{"formula": "Pt2ThSe4", "sg": "Cmmm", "xc": "r2SCAN+rVV10", "average volume per atom [Å3/atom]": 24.5}
{"formula": "ScTe4", "sg": "P4/mcc", "xc": "r2SCAN+rVV10", "average volume per atom [Å3/atom]": 31.2}
{"formula": "strontium metaborate (SrB2O4)", "sg": "C2, #5", "xc": "r²SCAN", "average volume per atom [Å3/atom]": 12.3, "measured": "SrB2O4 (Pbcn): volume 12.26 Å³/atom (293 K, diffraction)"}
{"formula": "Ge5Te4I", "sg": "I4/mmm", "xc": "r2SCAN+rVV10", "average volume per atom [Å3/atom]": 26.9}
{"formula": "Mg2GaO2(BO3)", "sg": "C2/c, #15", "xc": "r²SCAN", "average volume per atom [Å3/atom]": 9.4}
{"formula": "potassium iodide (KI)", "sg": "Pm-3m, #221", "xc": "r2SCAN+rVV10", "average volume per atom [Å3/atom]": 38.1, "measured": "KI (Fm-3m): volume 44.09 Å³/atom (diffraction)"}
{"formula": "ScIn6S8", "sg": "Fm-3m, #225", "xc": "r²SCAN", "average volume per atom [Å3/atom]": 22.6}
{"formula": "Nb3Ga2", "sg": "P4/mbm, #127", "xc": "r2SCAN+rVV10", "average volume per atom [Å3/atom]": 16.6, "measured": "volume 16.77 Å³/atom (diffraction)"}
{"formula": "SnPo", "sg": "R3m", "xc": "r2SCAN+rVV10", "average volume per atom [Å3/atom]": 34.3}
{"formula": "MgAl2Ti5N9H2", "sg": "R3m", "xc": "r²SCAN", "average volume per atom [Å3/atom]": 9.7}
{"formula": "SrCaScN2", "sg": "P3m1, #156", "xc": "r²SCAN", "average volume per atom [Å3/atom]": 19.1}
{"formula": "SrCa3Ga2Si6", "sg": "P3m1, #156", "xc": "r²SCAN", "average volume per atom [Å3/atom]": 21.6}
{"formula": "MgHBr", "sg": "R-3m", "xc": "r2SCAN+rVV10", "average volume per atom [Å3/atom]": 17.9}
{"formula": "LiPd2Be13B2", "sg": "P-6m2, #187", "xc": "r²SCAN", "average volume per atom [Å3/atom]": 8.6}
{"formula": "BeSiP2", "sg": "C222, #21", "xc": "r²SCAN", "average volume per atom [Å3/atom]": 16.7}
{"formula": "KTl2AlF6", "sg": "Fm-3m, #225", "xc": "r2SCAN+rVV10", "average volume per atom [Å3/atom]": 15.8}
{"formula": "C2HN3", "sg": "P6_3/mcm, #193", "xc": "r2SCAN+rVV10", "average volume per atom [Å3/atom]": 11.3}
{"formula": "KYSnS4", "sg": "P-1, #2", "xc": "HSEsol", "average volume per atom [Å3/atom]": 27.5}
{"formula": "LaBiTc2O10", "sg": "Pc, #7", "xc": "r2SCANh", "average volume per atom [Å3/atom]": 16.1}
{"formula": "Ba4Bi2S", "sg": "Pbam, #55", "xc": "r2SCAN+rVV10", "average volume per atom [Å3/atom]": 43.7}
{"formula": "copper(II) hexafluorotitanate (CuTiF6)", "sg": "P2/c, #13", "xc": "r2SCAN+U+rVV10", "average volume per atom [Å3/atom]": 12.1}
{"formula": "ScOs3C", "sg": "Pm-3m", "xc": "r²SCAN", "average volume per atom [Å3/atom]": 13.6}
{"formula": "BaSn2P2", "sg": "R-3m, #166", "case": "spin polarization neglected", "xc": "r²SCAN", "average volume per atom [Å3/atom]": 27.9}
{"formula": "Na3LiBe2F8", "sg": "P2_1/c, #14", "xc": "r²SCAN", "average volume per atom [Å3/atom]": 10.8}
{"formula": "MgGa2GeN4", "sg": "Pmn21", "xc": "r²SCAN", "average volume per atom [Å3/atom]": 11.5}
{"formula": "GaSi3Se", "sg": "P-3m1, #164", "xc": "r2SCAN+rVV10", "average volume per atom [Å3/atom]": 21.9}
{"formula": "Cs5RbIn2Bi2As2", "sg": "C2/m", "xc": "r2SCAN+rVV10", "average volume per atom [Å3/atom]": 46.6}
{"formula": "Bi2S3", "sg": "P21/m", "xc": "r2SCAN+D4", "average volume per atom [Å3/atom]": 28.3, "measured": "Bi2S3 (Pnma): volume 25.35 Å³/atom (diffraction)"}
{"formula": "Rb7BaHfNb7O24", "sg": "R3m, #160", "xc": "r²SCAN", "average volume per atom [Å3/atom]": 13.8}
{"formula": "CsSr2I5", "sg": "I4/mcm", "xc": "HSE", "average volume per atom [Å3/atom]": 44.2}
{"formula": "lanthanum niobate (LaNbO4)", "sg": "P2/c, #13", "xc": "r²SCAN", "average volume per atom [Å3/atom]": 13.8, "measured": "LaNbO4 (C2/c): volume 13.95 Å³/atom (diffraction)"}
{"formula": "CuMg(SO4)2", "sg": "P2_1/c, #14", "xc": "r2SCAN+U", "average volume per atom [Å3/atom]": 11.5}